DFT results

crystal; space group; case; functional; remark; result; measured
NaSnN; #186; -; r²SCAN+rVV10; -; "G 38 GPa; Young's modulus (Y) 96 GPa"; -
TlHfO(AsO4); #76; -; hybrid DFT (HSE06); -; computed electronic band gap 5.5 eV; -
W9PoO28(O2); #2; -; r²SCAN+U; -; ΔE_f -2.0 eV/atom; -
Sc37Si30S7; #71; -; DFT (r2SCAN); -; bulk modulus B_0 104 GPa; -
GaN; #129; -; G0W0 with spin-orbit coupling; -; computed electronic band gap 2.2 eV; GaN (phase not stated): band gap 3.4 eV (direct, approximate)
alpha-ZnP2O6; -; -; hybrid DFT (HSE06); -; V/N 12 Å³/atom; volume 11.31 Å³/atom (diffraction)
SrPd2Pt3; #191; -; DFT (r2SCAN); -; "G 71 GPa; Young's modulus (Y) 184 GPa"; -
(10-11)-oriented TiS surface; #187; -; DFT (r2SCAN); -; E_surf 1.6 J m-2; -
FeC3; #71; -; DFT (r2SCAN); the magnetic order is undecided; net magnetic moment μ 0.7 μB/atom; -
Ca4Sc7HfZr4AsS23; #1; -; r²SCAN+rVV10; -; computed E_g (direct) 1.30 eV; -
Pt2Zn; P2/m; -; DFT (r2SCAN); -; "crystallographic density D_x 17.27 g/cc; signed distance to the hull of all other phases (positive above) 30 meV atom⁻¹; crystal binding energy relative to isolated atoms 4.70 eV/atom; density of states at the Fermi level 0.56 per eV per atom"; -
Li2CaLuMgAlN4; #11; -; DFT (r2SCAN); -; V/N 11 Å³/atom; -
RaBa3Al8O16; #162; -; DFT (r2SCAN); -; net magnetic moment μ 0.0 μB/atom; -
Na2PoO4; Pbcn; interstitial Cu; DFT (r2SCAN); -; "binding energy E_b of one inserted Cu atom 0.93 eV; volume change on inserting one Cu atom 2.0 Å3; change in total magnetic moment of the cell on adding one Cu atom 1 μ_B"; -
(001)-oriented Ni2PtAl2Ge surface; #123; -; DFT (r2SCAN); on (001), nearest to Ni; "r²SCAN barrier height E_b for dissociative chemisorption of gaseous H2 0.64 eV; E_TS for H2 dissociation in r2SCAN 0.57 eV; dissociative chemisorption energy of H2 with fragments on neighbouring sites at the r²SCAN level 0.18 eV"; -
Rh3Pt4As8P6; #14; -; DFT (r2SCAN); -; "crystallographic density D_x 8.85 g/cc; signed distance to the hull of all other phases (positive above) 48 meV atom⁻¹; crystal binding energy relative to isolated atoms 4.53 eV/atom; density of states at the Fermi level 0.18 per eV per atom"; -
TaS2Br2; C2/m; -; r²SCAN+rVV10; -; "G 16 GPa; Young's modulus (Y) 41 GPa"; -
Sr3PtTi2O9; #12; -; DFT (r2SCAN); -; net magnetic moment μ 0.0 μB/atom; -
CdSe2; #58; H_i; r²SCAN+rVV10, against HSE06's band edges; -; "donor ionization energy ΔE_D from the conduction band edge 0.55 eV; acceptor CTL w.r.t. VBM 0.29 eV; ionisation energy of the defect's deepest level with respect to the closer band edge 0.29 eV; E_f(H_i⁺, E_F = E_VBM) 1.18 eV"; -
Zr3Ru3SiP2; P-62m; -; DFT (r2SCAN); -; bulk modulus B_0 218 GPa; -
Pd3S; #63; -; r²SCAN-L; -; "crystallographic density D_x 9.03 g/cc; density of states at the Fermi level 0.28 per eV per atom"; Pd3S (Ama2): density 9.57 g/cm³ (single crystal, calculated from measured cell, X-ray)
Zn(OH)Cl; Pbca; (010) surface; DFT (r2SCAN); -; E_surf 0.3 J m-2; -
CrBO3; #167; V_O (q = 0), O-rich chemical potentials; r²SCAN+U; -; defect formation enthalpy ΔH_f 6.6 eV; -
Na4Zn3Se5; #62; -; hybrid DFT (HSE06); -; computed electronic band gap 2.4 eV; -